Computed values

Crystal & Symmetry & System & Theory & Computed E$_{gap}$ [eV] & experimental value \\
\hline
Mg$_4$MnCd$_3$S$_4$Te$_4$ & Cm, no. 8 & +4.5% uniaxial strain along [010], other dimensions held & HSE06 & 2.19 & - \\
Ca$_8$Rh & Fm$\bar{3}$m, no. 225 & - & HISS & 0.00 & - \\
Ir$_3$RuTe$_8$ & R$\bar{3}$, no. 148 & - & HSE06 & 0.00 & - \\
N & P2$_1$, no. 4 & at 4 GPa & HSEsol & 8.19 & N2 (Pa-3): optical gap = 8.5 eV (film, 6 K, VUV absorption) \\
Nb$_3$WPt$_4$Si$_4$ & Pm, no. 6 & - & WC & 0.00 & - \\
VTiSi4 & F222 & +3% biaxial strain in the (001) plane & PBEsol & 0.00 & - \\
Na$_2$H$_4$AlO$_4$Cl & P4/nmm, no. 129 & - & GW (G0W0 from r²SCAN) & 7.81 & - \\
monoclinic calcium manganese chloride CaMnCl4 & P2/m, No. 10 & - & HSE06 & 5.00 & - \\